Computed values

Within DFT (r2SCAN), YAgSn (space group P63mc) (+2.4% biaxial strain in the (0001) plane) is found to have a cell length a of 4.819 angstrom, a c of 7.338 angstrom, a ρ_calc of 7.100 g/cm^3, an average nearest-neighbor distance ⟨dNN⟩ of 2.943 angstrom, a shortest Y–neighbor distance in the first coordination shell of 3.090 angstrom and a largest Y–ligand distance in the first coordination shell of 3.669 angstrom. Experiment gives unstrained YAgSn (P63mc) a = 4.683, c = 7.372 Å (polycrystal, X-ray diffraction).
La5P4Sb (space group C2/m) was studied in DFT (PBEsol), where its average volume per atom equals 28.0 Å³/atom.
Mg4Pd3Zn (space group R-3m) was studied in hybrid DFT (HSE06), where its formation enthalpy equals -0.68 eV atom⁻¹.
Within hybrid DFT (HSE06), BaZnBiSb (space group I4/mmm) is found to have a DOS near EF (about ±0.2 eV) of 0.131 states/eV per atom.
C₃₂H₃₀O₈S₂ (space group P1̄) (at p = 1 GPa) was studied in PBEsol+D3(BJ), where its hole effective mass (harmonic mean over directions) equals 5.253 m₀.
Co3Fe (space group Pmmn) was studied in DFT (PBEsol), where its DOS near EF (about ±0.2 eV) equals 1.162 states/eV per atom, its spin polarisation near the Fermi level equals -50.57 % and its largest on-site spin moment equals 2.452 μB.
rock-salt HgO (space group Fm3̄m) (initially in the B1 phase) was studied in DFT (PBEsol), where its DOS near EF (about ±0.2 eV) equals 0.380 states/eV per atom and its mean Fermi speed equals 3.210 10⁵ m/s.
Within DFT (r2SCAN), FeGaIn (space group Pmmm) (spins alternating (001) planes) is found to have a net magnetic moment μ of 0.00 μB/atom.
FePt6Cu (space group P4/mmm) was studied in EAM (force field), where its average volume per atom equals 13.9 Å³/atom.
pyrochlore Bi₂Sn₂O₇ (space group Fd3̄m) was studied in DFT (PBEsol), where its strong-absorption onset (α = 10 μm⁻¹) equals 3.469 eV, its reflectivity at 589 nm equals 20.46 %, its refractive index at 589 nm equals 2.652, its extinction coefficient κ (λ = 589 nm) equals 0.000, its refractive index at 193 nm equals 1.670 and its extinction coefficient κ (λ = 193 nm) equals 1.911.
Within evGW@r²SCAN, ScAgSe₂ (space group C2/m) is found to have a theoretical direct band gap of 2.870 eV.
Ti₆CrAl₅ (space group P2/m) was studied in DFT (PBEsol), where its formation enthalpy equals -0.32 eV atom⁻¹.
ScPdAs₂ (space group P4/nmm) was studied in PET-OMat-S (machine-learned potential), where its average volume per atom equals 18.0 Å³/atom.
Within PET-OMat-S (machine-learned potential), TaRhNiZn (space group I4̄m2) is found to have a bulk modulus K of 199 GPa.
Within hybrid DFT (HSE06), SrZnSSe (space group R3m) is found to have a theoretical direct band gap of 2.693 eV and a hole effective mass (harmonic mean over directions) of 0.467 m₀.
Within DFT (PBEsol), LuAuSi (space group P6̄m2) ([0001] axis strained uniaxially by +1.5%) is found to have a DOS near EF (about ±0.2 eV) of 0.248 states/eV per atom, a strain energy per atom of 1.484 meV atom⁻¹ and an axial stress under uniaxial loading (tensile positive) of 1.661 GPa.
Within DFT (LDA), MnMo7 (space group P4/mmm) (+1.6% biaxial strain in the (100) plane, other dimensions held) is found to have a DOS near EF (about ±0.2 eV) of 0.927 states/eV per atom, a spin polarisation near the Fermi level of 22.95 % and a largest on-site spin moment of 0.976 μB.
Within hybrid DFT (HSE06), InAl₃BN₅ (space group Cm) is found to have a ρ_calc of 4.505 g/cm^3, an average nearest-neighbor distance ⟨dNN⟩ of 1.791 angstrom, a cell length a of 10.08 angstrom, a unit-cell parameter b of 3.058 angstrom, a c of 7.542 angstrom and a conventional unit-cell parameter β of 118.7 deg.
Within DFT (r2SCAN), In₄AlP₄Sb (space group Imm2) is found to have an average volume per atom of 26.2 Å³/atom.
Within r²SCAN+D3(BJ), C₃₀H₁₀F₆N₂O₄S₂ (space group P2₁/c) (at p = 4 GPa) is found to have a lowest zone-center optical phonon frequency (negative if imaginary) of 49.87 1/cm.
ZnGaAlSe₄ (space group I4̄) was studied in DFT (PBEsol), where its formation enthalpy equals -0.70 eV atom⁻¹.
Within HSEsol, Si2HCl5 (space group P21/c) (at 1.5 GPa) is found to have a theoretical VBM–CBM gap of 5.77 eV.
Ca₃Sb₂P (space group P6̄2m) was studied in DFT (PBEsol), where its formation enthalpy equals -0.97 eV atom⁻¹.
LuYAsSb (space group R3m) was studied in hybrid DFT (HSE06), where its DOS near EF (about ±0.2 eV) equals 0.096 states/eV per atom, its GH equals 48.51 GPa, its modulus of elasticity (Hill average) equals 119.0 GPa, its elastic stiffness c11 equals 131.3 GPa, its elastic stiffness c12 equals 35.49 GPa and its elastic stiffness c13 equals 48.94 GPa.